First-principles data

| Formula | Space group | Case | Theory | Remark | Result | lab value |
|---|---|---|---|---|---|---|
| Γ phase (Fe4Zn9) | - | - | r2SCAN | - | net magnetic moment μ 0.81 μ_B/atom | - |
| CrTaO4 | #109 | - | r2SCAN | without scattering by spins | κ_lat along the a axis at room temperature from the phonon Boltzmann equation in r2SCAN 15.00 W m-1 K-1; lattice thermal cond. κ_latt ∥ b (T = 300 K, r2SCAN, Boltzmann eq.) 15.00 W m-1 K-1; lattice thermal conductivity along the c axis at room temperature (BTE, r2SCAN) 16.34 W m-1 K-1; isotopically pure average lattice thermal conductivity at room temperature (r2SCAN, BTE) 15.48 W m-1 K-1; lattice thermal conductivity along the most conductive direction at room temperature (BTE, r2SCAN) 16.34 W m-1 K-1 | - |
| WSi | #129 | start: PBEsol | G0W0@PBEsol | - | PBEsol+G0W0 quasiparticle lifetime of electrons 2 eV above the Fermi level 13.1 fs; electron λ_inel (2 eV, G₀W₀ on PBEsol) 6.4 nm; inelastic lifetime τ of 2 eV holes from PBEsol-based G0W0 15.0 fs; inelastic mean free path λh for holes at 2 eV from one-shot GW with a PBEsol starting point 5.2 nm; electron λ_inel (5 eV, G₀W₀ on PBEsol) 2.1 nm | - |
| YMoB3 | P21/m | - | r2SCAN | - | calculated band-gap energy 0.00 eV | - |
| ordered HgTe0.25S0.75 | #31 | - | r2SCAN+rVV10 | - | mass density 7.70 g/cc; decomposition energy ΔEd (compound minus competing phases) 46 meV/atom; cohesive energy per atom 2.01 eV/atom; electronic DOS g(EF) 0.00 per eV per atom | - |
| alpha-Nb2C | #62 | - | r2SCAN | - | ρ(300 K) for 8 nm × 8 nm wire (r2SCAN, SOC-corrected where applicable) 66.9 μΩ-cm; Drude momentum relaxation time of electrons at room temperature in r2SCAN, with any spin-orbit coupling correction included 26.8 fs; phonon contribution to the resistivity at 77 K from Ziman's formula with the r2SCAN functional and any spin-orbit coupling (SOC) correction 3.74 μΩ-cm; plasma energy ħω_p calculated with r2SCAN, including any SOC shift 2.24 eV; relative increase in electron-phonon resistivity with temperature at room temperature in r²SCAN (spin-orbit correction included, if any) 0.417 % per K; resistivity anisotropy ρ_max/ρ_min (r2SCAN, with any spin-orbit correction) 1.40 | - |
| BaCu2V2O8 | #122 | - | r2SCAN+U | - | atomic volume 12.8 A^3/atom | volume = 12.72 Å³/atom (diffraction) |
| Ca2B2O5 | #14 | - | r2SCAN | - | atomic volume 12.0 A^3/atom | volume = 11.98 Å³/atom (diffraction) |